{"formula": "Cl2ILa", "sg": "R-3m", "xc": "PET-OMAD-S+D3(BJ) (machine-learned potential)", "polycrystalline shear modulus in the Voigt-Reuss-Hill approximation [GPa]": 16.97, "isotropic Young's modulus in the Voigt–Reuss–Hill (VRH) scheme [GPa]": 45.31, "C11 [GPa]": 80.26, "C12 [GPa]": 59.00, "C13 [GPa]": 18.86, "C33 [GPa]": 70.13}
{"formula": "Y2Al", "sg": "I4/mcm", "xc": "LDA", "near-Fermi-level density of states (DOS, window half-width ≈ 0.2 eV) [states/eV per atom]": 1.636}
{"formula": "Na2MgHgF6", "sg": "R3", "case": "+0.5% uniaxial strain along [1-100]", "xc": "PET-MAD-S 1.6 (machine-learned potential)", "V/N [Å³ per atom]": 13}
{"formula": "cadmium selenide", "sg": "R-3m", "xc": "BEEF-vdW", "remark": "doubtful: it relaxed to a cell whose proportions differ from the given one's by over 8%", "V/N [Å³ per atom]": 38, "measured": "CdSe (P63mc): volume = 28.05 Å³/atom (diffraction)"}
{"formula": "Cu2LaZn2", "sg": "I4/mmm", "xc": "AM05", "theoretical band-gap energy [eV]": 0.0}
{"formula": "Bi2O6S", "sg": "Ccce", "xc": "r2SCAN", "remark": "doubtful", "conduction-band effective mass [m₀]": 0.62}
{"formula": "H4LaY", "sg": "P4/nmm", "case": "superlattice with a 2 + 2 repeat", "xc": "vdW-DF-C09", "V/N [Å³ per atom]": 13}
{"formula": "PdPt", "sg": "Pmmn", "xc": "HISS", "near-Fermi-level density of states (DOS, window half-width ≈ 0.2 eV) [states/eV per atom]": 1.140, "mean magnitude of the group velocity on the Fermi surface [10⁵ m/s]": 3.660}
{"formula": "Mg3Nb2O8", "sg": "C2/m", "case": "-3% uniaxial strain along [001]", "xc": "MACE-MPA-0 (machine-learned potential)", "lowest optical-branch frequency at the BZ center (negative for an imaginary mode) [cm⁻¹]": 112.7}
{"formula": "GaInN4Sc2", "sg": "Cmmm", "xc": "PBEsol", "V/N [Å³ per atom]": 11}
{"formula": "gadolinium vanadate", "sg": "P4/nbm", "case": "-2% uniaxial deformation along [110]", "xc": "HISS", "theoretical band-gap energy [eV]": 4.5}
{"formula": "Al4As4CaSe", "sg": "R3m", "xc": "r2SCAN", "remark": "doubtful", "conduction-band effective mass [m₀]": 0.45}
{"formula": "InSTl", "sg": "Cmcm", "xc": "PET-MAD-S 1.6 (machine-learned potential)", "ΔE_f [eV atom⁻¹]": -0.5}
{"formula": "Sc2SbSe", "sg": "P4/mmm", "xc": "TM", "near-Fermi-level density of states (DOS, window half-width ≈ 0.2 eV) [states/eV per atom]": 0.449, "mean magnitude of the group velocity on the Fermi surface [10⁵ m/s]": 5.589}
{"formula": "Al2Cu2NiPtTi2", "sg": "P-4m2", "xc": "SG4", "remark": "doubtful: the average over energy may be far from the value at the Fermi level itself, and can even change the other way", "near-Fermi-level density of states (DOS, window half-width ≈ 0.2 eV) [states/eV per atom]": 0.460}
{"formula": "L12 Ir3Ta", "case": "pressure: 2 GPa", "xc": "PBEsol", "remark": "without LO-TO splitting", "maximum zone-center phonon frequency (no LO-TO splitting) [cm⁻¹]": 181}